{"compound": "InGaSeTe", "space_group": "P3m1", "method": "PBE+D3(BJ)", "lattice constant a [Å]": 4.047, "lattice constant c [Å]": 33.38, "density [g/cm³]": 5.487, "mean distance to the nearest neighbour [Å]": 2.636, "shortest distance from Ga to its first shell of neighbours [Å]": 2.455, "longest distance from Ga to its first shell of neighbours [Å]": 2.677}
{"compound": "rhombohedral HgPbSeTe", "space_group": "R3m, #160", "method": "PBE+D3(BJ)", "calculated smallest direct gap [eV]": 0.875}
{"compound": "tetragonal CuGaI4", "space_group": "I-4, #82", "system": "+1.5% (001) biaxial strain", "method": "DFT (PBEsol)", "remark": "doubtful", "mean electron effective mass [m_e]": 0.86}
{"compound": "S5SeTi3", "system": "2D form, in the unit cell of Hf3SeS5", "method": "MS2", "remark": "doubtful", "ionization energy [eV]": 6.4}
{"compound": "HfTiSi2", "space_group": "Pmc21", "system": "-2% uniaxial strain along [010]", "method": "MACE-MPA-0 (machine-learned potential)", "volume [Å³/atom]": 16}
{"compound": "hexagonal CIn2O", "space_group": "P-6m2, #187", "method": "MACE-MPA-0 (machine-learned potential)", "lowest optical phonon at the zone centre (negative if imaginary) [cm⁻¹]": -84.81}
{"compound": "θ-CuGa2", "measured": "volume 15.59 Å³/atom (diffraction)", "method": "r2SCAN meta-GGA", "volume [Å³/atom]": 15}
{"compound": "Al3P2As", "space_group": "Imm2", "method": "DFT-LDA", "remark": "doubtful: it includes the strain energy of another functional's geometry", "formation energy [eV/atom]": -0.6}